r2SCAN+rVV10 gives Nd₄SbTe₃ [Pm3̄m] (remark: 4f levels left out) a calculated Eg of 0.0 eV.
hybrid DFT (HSE06) predicts that copper gold vanadium telluride (CuAu₂VTe₄) [P4̄2m] has a calculated Eg of 0.8 eV.
r2SCANh predicts that lithium tungsten oxide (Li₂WO₄) [C2/m] has a calculated Eg of 3.4 eV. As measured, Li2WO4 (R-3) has an optical gap of 3.5 eV (indirect allowed Tauc fit, UV-Vis Kubelka-Munk Tauc plot).
hybrid DFT (HSE06) predicts that Sr5CaPb2O8 [I-42m] has a calculated Eg of 2.5 eV.
DFT (r2SCAN) predicts that Be10O7N2 [P3m1] has a calculated Eg of 4.7 eV.
hybrid DFT (HSE06) gives CdP2 [I4122] a calculated Eg of 1.4 eV. When CdP2 (P43212) is measured, the band gap is 2.02 eV (single crystal, 293 K).
DFT (r2SCAN) predicts that scheelite-type YCrO₄ has a calculated Eg of 0.0 eV.
DFT (r2SCAN) predicts that CaSi₇As₂ [Amm2] has a calculated Eg of 0.0 eV.
r2SCANh gives zinc molybdenum telluride (ZnMo₃Te₄) [P1̄] a calculated Eg of 1.3 eV.
G0W0 with spin-orbit coupling predicts that Sr₈Be₂GeSi₅B₄O₂₈ [P1] has a calculated Eg of 7.9 eV.
r2SCAN+D4 gives scandium nitride (Sc₃N₂) [P3̄m1] a calculated Eg of 0.0 eV.
evGW0 gives ScAsSe₂S [Pnma] a calculated Eg of 2.3 eV.
hybrid DFT (HSE06) predicts that Ba6SrYb2Al6O18 [Pnnm] has a calculated Eg of 2.0 eV.
an optimally tuned hybrid predicts that anatase (TiO₂) has a calculated Eg of 3.8 eV. Measurements on TiO2 (I41/amd) find a band gap of 3.2 eV (anatase).
DFT (r2SCAN) predicts that scandium tungsten nitride (ScWN₃) [R3c] has a calculated Eg of 1.8 eV.
r2SCAN+rVV10 predicts that NF3 [R3m] has a calculated Eg of 7.3 eV.
hybrid DFT (HSE06) gives lithium tin sulfide (Li₂Sn₂S₃) [R3̄m] a calculated Eg of 0.9 eV.
DFT (r2SCAN) predicts that FeNi2Pt [P42/mmc] has a calculated Eg of 0.0 eV.
DFT (r2SCAN) predicts that Sr2Bi2ZnTi3O12 [Cm] has a calculated Eg of 3.1 eV.
DFT (r2SCAN) predicts that HfZrO4 [P2/c] has a calculated Eg of 5.0 eV.
an optimally tuned hybrid with spin-orbit coupling predicts that Bi₃S₄Cl [P2₁/m] has a calculated Eg of 1.8 eV.
hybrid DFT (HSE06) predicts that manganese zinc phosphide (MnZnP₇) [P1] has a calculated Eg of 1.9 eV.
DFT (r2SCAN) gives intermetallic SrAu₂Sn₂ [P4/nmm] a calculated Eg of 0.0 eV.
hybrid DFT (HSE06) predicts that Al₂Zr₂GeO₆(BO₃)₂ [C2] has a calculated Eg of 5.3 eV.
hybrid DFT (HSE06) gives cesium palladium tin selenide (Cs₂Pd₃SnSe₆) [R3̄m] a calculated Eg of 1.5 eV.
DFT (r2SCAN) predicts that CaNiAl4As2 [R-3m] has a calculated Eg of 0.0 eV.
hybrid DFT (HSE06) gives W₃MoTe₂Se₆ [R3m] a calculated Eg of 1.5 eV.
hybrid DFT (HSE06) gives AlGeO₂N [Cc] a calculated Eg of 4.8 eV.
hybrid DFT (HSE06) predicts that La2Be2O5 [C2/c] has a calculated Eg of 5.7 eV.
HSEsol gives ordered Sn₀.₅Ge₀.₅Te [R3m] a calculated Eg of 0.5 eV.
r2SCAN+U gives CoTiNb2O8 [C2] a calculated Eg of 2.2 eV.
hybrid DFT (HSE06) gives As2Te2Se [R-3m] a calculated Eg of 0.8 eV. In experiments on As2Te2Se (amorphous), the optical gap is 0.83 eV (298 K, photon energy where absorption coefficient is about 8 cm-1, optical transmission).